[vdW-DF-cx] hcp Tc, +1.2% uniaxial deformation along [11̄00]: near-Fermi-level density of states (DOS, window half-width ≈ 0.2 eV) = 0.995 states/eV per atom, mean Fermi velocity ⟨v_F⟩ = 5.086 10⁵ m/s, strain-induced change in total energy = 1.997 meV atom⁻¹, axial stress under uniaxial loading (tensile positive) = 4.298 GPa
[PBE] TaWCSi in R3m, no. 160: heat of formation = -0.15 eV/atom
[HSE06@PBE] ordered Mg₀.₂₅Cd₀.₇₅Se in Amm2, no. 38: calculated E_gap = 1.69 eV
[LDA (VWN)] AuMn₂VO₄ (gold manganese vanadium oxide) in Pmmm, no. 47: near-Fermi-level density of states (DOS, window half-width ≈ 0.2 eV) = 0.512 states/eV per atom, spin polarization near the Fermi level = 38.91 %, maximum local spin moment = 4.124 μ_B
[PET-OMAD-S+D3(BJ) (machine-learned potential)] In₃Al₄P₃As₄ in R3m, no. 160, under biaxial strain of +1.6% in the (0001) plane: strain-induced change in total energy = 5.260 meV atom⁻¹, mean biaxial stress (tension positive) = 2.220 GPa
[PBEsol] Sr-Hf-Cu compound SrHfCu₁₀ in P6/mmm, no. 191, under biaxial strain of +1.5% in the (101̄0) plane (remark: doubtful): mean biaxial stress (tension positive) = 3.004 GPa
[rev-vdW-DF2] WMoS₃Se in P3m1, no. 156: a = 3.200 Å, c lattice constant = 12.54 Å, density ρ = 6.793 g cm⁻³, mean distance to the closest neighbouring atom = 2.435 Å
[HSE06@PBE] Zr₂GeSiO₈ in I4̄, no. 82, under biaxial strain of -1.5% in the (110) plane: calculated E_gap = 6.05 eV
[r2SCANh] 1T-SnSe₂, at a pressure of 2 GPa: calculated E_gap = 0.83 eV; vs expt.: SnSe2 (P-3m1) at ambient pressure: band gap = 1.03 eV
[WC] ordered CsCl₀.₅Br₀.₅ in P4/mmm, no. 123: calculated minimum direct band gap = 4.313 eV
[PBE] BaSrZr₂O₆ (barium strontium zirconium oxide) in Amm2, no. 38: electron effective mass m* = 0.53 m₀
[PBEsol] Ga₂AlAs₃ (gallium aluminum arsenide) in Imm2, no. 44, under biaxial strain of +1.6% in the (001) plane: cell volume per atom = 23.4 Å³/atom
[PBE] PbSi₇ (lead silicide) in Pm, no. 6: cell volume per atom = 22.5 Å³/atom
[PBEsol] Sn₃N₄ (tin nitride) in I4̄3d, no. 220: calculated E_gap = 0.29 eV; vs expt.: Sn3N4 (γ, spinel, Fd-3m): band gap = 1.55 eV
[rSCAN] WTiSi₂ (tungsten titanium silicide) in Pmc2₁, no. 26, -1% uniaxial deformation along [001]: calculated E_gap = 0.00 eV
[LDA] GaAl2Sb3 in I-4m2: cell volume per atom = 28.2 Å³/atom
[PBEsol] BaCuSF in P4/nmm, no. 129, using the BaCuSeF cell parameters: electron effective mass m* = 0.47 m₀
[PBEsol] LiNiO₂ (lithium nickel oxide) in P4/mmm, no. 123, under biaxial strain of +1.5% in the (110) plane: net magnetic moment μ = 0.00 μB per atom
[PBE] Mg-Ru-Sn compound MgRuSn₄ in I4/mcm, no. 140, under biaxial strain of -2.4% in the (001) plane: a = 6.686 Å, c lattice constant = 11.55 Å, density ρ = 7.720 g cm⁻³, mean distance to the closest neighbouring atom = 2.840 Å, minimum first-shell coordination distance d_min of Ru = 2.831 Å, longest Ru bond length in the first coordination shell = 2.888 Å; vs expt.: unstrained MgRuSn4 (I4/mcm): a = 6.747, c = 11.181 Å (diffraction)
[rigid-ion Morse (force field)] Mg2SnSiO6 in R3, +1.2% uniaxial strain along [0001]: cell volume per atom = 10.4 Å³/atom
[r2SCAN+rVV10] Si3GeSn2 in Imm2, +1.5% uniaxial strain along [010]: near-Fermi-level density of states (DOS, window half-width ≈ 0.2 eV) = 0.059 states/eV per atom
[PBE] Mn-Ga-Al compound Mn₂GaAl₂ in P4/m, no. 83: a = 6.097 Å, c lattice constant = 3.695 Å
[MS2] Sn₅SiGe₆ in P3m1, no. 156, under biaxial strain of -3% in the (112̄0) plane (remark: doubtful): strain-induced change in total energy = 19.65 meV atom⁻¹
[PBEsol] ordered Cd₀.₅Zn₀.₅S in P3m1, no. 156, P3m1 chemical order, 12% hetero-pairs: energy measured from that of the P3m1 ordering with an unlike-pair fraction of 25% = -0.095 meV atom⁻¹